PET-OMat-S (machine-learned potential) gives Al$_{3}$AsSb$_{2}$ [Imm2] (at 1.5 gigapascals) an average lattice thermal conductivity at 300 K of 32.04 W/mK and a κ$_{l}$,avg (300 K, no isotope scattering) of 32.54 W/mK.
PET-OMat-S (machine-learned potential) gives AlB3N4 [P-4m2] (+1.5% uniaxial strain along [110]) an average lattice thermal conductivity at 300 K of 187.0 W/mK, a lattice contribution to the thermal conductivity normal to the c axis at 300 K of 219.7 W/mK, a κ$_{ph}$ ∥ c at 300 K of 121.5 W/mK and a κ$_{l}$,avg (300 K, no isotope scattering) of 208.8 W/mK.
PET-OMat-S+D3(BJ) (machine-learned potential) gives scandium indium nitride (Sc$_{2}$InN$_{3}$) [I4/mmm] (at 20 gigapascals) an average lattice thermal conductivity at 300 K of 31.28 W/mK, a lattice contribution to the thermal conductivity normal to the c axis at 300 K of 36.44 W/mK and a κ$_{l}$,avg (300 K, no isotope scattering) of 31.32 W/mK.
PET-OMAD-S+D3(BJ) (machine-learned potential) gives Al$_{4}$As$_{3}$Sb [Pmm2] (at 4.5 gigapascals) an average lattice thermal conductivity at 300 K of 21.86 W/mK and a κ$_{l}$,avg (300 K, no isotope scattering) of 22.02 W/mK.
Experiment gives unstrained MgO (Fm-3m) a thermal conductivity of 40 W/(m K) (ceramic, 298 K, approximate typical value, dense, fine-grained), a thermal conductivity of 36 W/(m K) (approximate value) and a thermal conductivity of 42 W/(m K) (ceramic, 293 K, commercial material). r²SCAN predicts that MgO [P42/mnm] (-1% uniaxial strain along [110]) has an average lattice thermal conductivity at 300 K of 79.63 W/mK, a lattice contribution to the thermal conductivity normal to the c axis at 300 K of 71.35 W/mK, a κ$_{ph}$ ∥ c at 300 K of 96.19 W/mK and a κ$_{l}$,avg (300 K, no isotope scattering) of 86.73 W/mK.
In the lab, SiC (4H, P63mc) shows a thermal conductivity of 4.8 W/(cm K), or 480 W/(m K) (single crystal, 5e+15 carriers per cm³, in the basal plane, 298 K, n-type, steady-state temperature difference). In the lab, unstrained SiC (4H, P63mc) shows a thermal conductivity of 4.9 W/(cm K), or 490 W/(m K) (298 K, high purity) and a thermal conductivity of 345 W/(m K) (single crystal, along c, 300 K, semi-insulating). PET-MAD-S 1.6 (machine-learned potential) gives 4H-silicon carbide (+1% (10-10) biaxial strain) an average lattice thermal conductivity at 300 K of 355.9 W/mK, a lattice contribution to the thermal conductivity normal to the c axis at 300 K of 377.8 W/mK, a κ$_{ph}$ ∥ c at 300 K of 312.2 W/mK and a κ$_{l}$,avg (300 K, no isotope scattering) of 388.6 W/mK.
In experiments on InP (F-43m), the thermal conductivity is 0.68 W/(cm K) (300 K, n-type). r²SCAN gives indium phosphide an average lattice thermal conductivity at 300 K of 76.69 W/mK and a κ$_{l}$,avg (300 K, no isotope scattering) of 77.53 W/mK.
r²SCAN gives TiSiO4 [P2/c] (remark: doubtful) an average lattice thermal conductivity at 300 K of 10.69 W/mK and a κ$_{l}$,avg (300 K, no isotope scattering) of 10.75 W/mK.
Experiment gives unstrained BAs (F-43m) a thermal conductivity of 1000 W/(m K) and a thermal conductivity of 2400 W/(m K) (295 K, nanosecond TDTR with no transducer). PET-OMat-S (machine-learned potential) gives w-boron arsenide (+0.5% (10-10) biaxial strain) an average lattice thermal conductivity at 300 K of 820.6 W/mK, a lattice contribution to the thermal conductivity normal to the c axis at 300 K of 885.4 W/mK, a κ$_{ph}$ ∥ c at 300 K of 691.0 W/mK and a κ$_{l}$,avg (300 K, no isotope scattering) of 921.8 W/mK.
r²SCAN predicts that LaOPZn [P4/nmm] has an average lattice thermal conductivity at 300 K of 8.491 W/mK, a lattice contribution to the thermal conductivity normal to the c axis at 300 K of 10.68 W/mK, a κ$_{ph}$ ∥ c at 300 K of 4.106 W/mK and a κ$_{l}$,avg (300 K, no isotope scattering) of 8.642 W/mK.
r²SCAN predicts that cesium strontium phosphide (CsSrP) [P4/nmm] (remark: doubtful: two programs disagree under PBEsol) has an average lattice thermal conductivity at 300 K of 1.331 W/mK, a lattice contribution to the thermal conductivity normal to the c axis at 300 K of 1.648 W/mK, a κ$_{ph}$ ∥ c at 300 K of 0.697 W/mK and a κ$_{l}$,avg (300 K, no isotope scattering) of 1.334 W/mK.
PET-OMAD-S (machine-learned potential) predicts that NOP [Cc] (+1.5% (001) biaxial strain) has an average lattice thermal conductivity at 300 K of 33.92 W/mK and a κ$_{l}$,avg (300 K, no isotope scattering) of 33.95 W/mK.
PET-OMat-S+D3(BJ) (machine-learned potential) predicts that InAl2As3 [Imm2] has an average lattice thermal conductivity at 300 K of 21.57 W/mK and a κ$_{l}$,avg (300 K, no isotope scattering) of 21.60 W/mK.
r²SCAN gives lithium magnesium phosphide (LiMgP) [P6$_{3}$mc] an average lattice thermal conductivity at 300 K of 7.284 W/mK, a lattice contribution to the thermal conductivity normal to the c axis at 300 K of 7.593 W/mK, a κ$_{ph}$ ∥ c at 300 K of 6.664 W/mK and a κ$_{l}$,avg (300 K, no isotope scattering) of 7.392 W/mK.
r²SCAN gives sodium aluminum sulfide (NaAlS$_{2}$) [R3m] an average lattice thermal conductivity at 300 K of 6.013 W/mK, a lattice contribution to the thermal conductivity normal to the c axis at 300 K of 7.566 W/mK, a κ$_{ph}$ ∥ c at 300 K of 2.906 W/mK and a κ$_{l}$,avg (300 K, no isotope scattering) of 6.038 W/mK.
GGA-PBEsol predicts that calcium magnesium selenide (CaMgSe$_{2}$) [P-4m2] has an average lattice thermal conductivity at 300 K of 4.539 W/mK, a lattice contribution to the thermal conductivity normal to the c axis at 300 K of 5.414 W/mK, a κ$_{ph}$ ∥ c at 300 K of 2.789 W/mK and a κ$_{l}$,avg (300 K, no isotope scattering) of 4.635 W/mK.
As measured, Cu3SbSe4 (I-42m) has a thermal conductivity of 3.11 W/(m K) (polycrystal, 300 K, laser flash). PET-OMat-S (machine-learned potential) predicts that Cu$_{3}$SbSe$_{4}$ [P-43m] (remark: metallic, and in good metals electrons carry most of the heat; the lattice part leaves out scattering by electrons, so may be too high) has an average lattice thermal conductivity at 300 K of 3.661 W/mK and a κ$_{l}$,avg (300 K, no isotope scattering) of 3.686 W/mK.
PET-OMat-S (machine-learned potential) predicts that sodium yttrium sulfide [R3m] has an average lattice thermal conductivity at 300 K of 3.247 W/mK, a lattice contribution to the thermal conductivity normal to the c axis at 300 K of 4.001 W/mK, a κ$_{ph}$ ∥ c at 300 K of 1.739 W/mK and a κ$_{l}$,avg (300 K, no isotope scattering) of 3.253 W/mK.
r²SCAN predicts that TlZnF3 [Pm-3m] has an average lattice thermal conductivity at 300 K of 2.202 W/mK and a κ$_{l}$,avg (300 K, no isotope scattering) of 2.211 W/mK.
PET-OMAD-S (machine-learned potential) gives GeSi$_{5}$ [Imm2] (at 2 gigapascals) an average lattice thermal conductivity at 300 K of 45.84 W/mK and a κ$_{l}$,avg (300 K, no isotope scattering) of 49.50 W/mK.
PET-OMat-S+D3(BJ) (machine-learned potential) gives C$_{4}$GeSi$_{4}$Sn [I-4] (under uniaxial strain of +1.5% in the [001] direction) an average lattice thermal conductivity at 300 K of 70.89 W/mK, a lattice contribution to the thermal conductivity normal to the c axis at 300 K of 72.56 W/mK, a κ$_{ph}$ ∥ c at 300 K of 67.54 W/mK and a κ$_{l}$,avg (300 K, no isotope scattering) of 80.22 W/mK.
Experiment gives unstrained CaMgC2O6 (dolomite, R-3) a thermal conductivity of 5.51 W/(m K) (average over directions), a thermal conductivity of 4.7 W/(m K) (single crystal, in the basal plane, 298 K) and a thermal conductivity of 4.3 W/(m K) (single crystal, along c, 298 K). PET-OMAD-S (machine-learned potential) gives dolomite CaMgC2O6 [R-3] (+1.5% uniaxial strain along [0001]) an average lattice thermal conductivity at 300 K of 5.785 W/mK, a lattice contribution to the thermal conductivity normal to the c axis at 300 K of 5.974 W/mK, a κ$_{ph}$ ∥ c at 300 K of 5.408 W/mK and a κ$_{l}$,avg (300 K, no isotope scattering) of 5.817 W/mK.
Experimentally, unstrained FeSe2 (Pnnm) has a thermal conductivity of 7.96 W/(m K) (polycrystal, 99.7% dense, 300 K, less the electrons' part, laser flash). PET-OMAD-S (machine-learned potential) predicts that marcasite-type iron diselenide [Pnnm] (+1% (010) biaxial strain) has an average lattice thermal conductivity at 300 K of 23.27 W/mK and a κ$_{l}$,avg (300 K, no isotope scattering) of 26.99 W/mK.
PET-MAD-S 1.6+D3(BJ) (machine-learned potential) gives gallium aluminum phosphide (GaAl$_{2}$P$_{3}$) [I-4m2] (-2% (001) biaxial strain) an average lattice thermal conductivity at 300 K of 51.13 W/mK, a lattice contribution to the thermal conductivity normal to the c axis at 300 K of 57.12 W/mK and a κ$_{l}$,avg (300 K, no isotope scattering) of 52.36 W/mK.
In the lab, CuInTe2 (chalcopyrite, I-42d) shows a thermal conductivity of 4.9 W/(m K) (300 K). In the lab, CuInTe2 (I-42d) shows a thermal conductivity of 4.8 W/(m K) (300 K, less the electrons' part). PET-OMAD-S (machine-learned potential) predicts that CuAu-ordered copper indium telluride has an average lattice thermal conductivity at 300 K of 7.715 W/mK, a lattice contribution to the thermal conductivity normal to the c axis at 300 K of 7.992 W/mK, a κ$_{ph}$ ∥ c at 300 K of 7.162 W/mK and a κ$_{l}$,avg (300 K, no isotope scattering) of 7.826 W/mK.
r²SCAN gives magnesium zinc hafnium oxide (MgZnHfO$_{4}$) [Imma] (remark: doubtful: two programs disagree under PBEsol) an average lattice thermal conductivity at 300 K of 12.07 W/mK and a κ$_{l}$,avg (300 K, no isotope scattering) of 12.21 W/mK.
GGA-PBEsol predicts that wurtzite cadmium oxide has an average lattice thermal conductivity at 300 K of 14.15 W/mK, a lattice contribution to the thermal conductivity normal to the c axis at 300 K of 12.51 W/mK, a κ$_{ph}$ ∥ c at 300 K of 17.43 W/mK and a κ$_{l}$,avg (300 K, no isotope scattering) of 14.69 W/mK.
PET-MAD-S 1.6 (machine-learned potential) predicts that LiAlF4 [Cmmm] has an average lattice thermal conductivity at 300 K of 9.891 W/mK and a κ$_{l}$,avg (300 K, no isotope scattering) of 9.923 W/mK.
r²SCAN predicts that LiSeTeY [P3m1] has an average lattice thermal conductivity at 300 K of 7.120 W/mK, a lattice contribution to the thermal conductivity normal to the c axis at 300 K of 8.948 W/mK, a κ$_{ph}$ ∥ c at 300 K of 3.464 W/mK and a κ$_{l}$,avg (300 K, no isotope scattering) of 7.271 W/mK.
GGA-PBEsol predicts that Hg$_{2}$MgSe$_{2}$Te [Imm2] (remark: doubtful) has an average lattice thermal conductivity at 300 K of 0.979 W/mK and a κ$_{l}$,avg (300 K, no isotope scattering) of 0.982 W/mK.
GGA-PBEsol predicts that strontium lead chloride (SrPbCl$_{4}$) [R-3m] (2:2 superlattice) has an average lattice thermal conductivity at 300 K of 0.914 W/mK, a lattice contribution to the thermal conductivity normal to the c axis at 300 K of 0.961 W/mK, a κ$_{ph}$ ∥ c at 300 K of 0.820 W/mK and a κ$_{l}$,avg (300 K, no isotope scattering) of 0.916 W/mK.
PET-MAD-S 1.6 (machine-learned potential) gives Se$_{5}$TeZn$_{6}$ [P3m1] an average lattice thermal conductivity at 300 K of 12.68 W/mK, a lattice contribution to the thermal conductivity normal to the c axis at 300 K of 13.64 W/mK, a κ$_{ph}$ ∥ c at 300 K of 10.77 W/mK and a κ$_{l}$,avg (300 K, no isotope scattering) of 13.37 W/mK.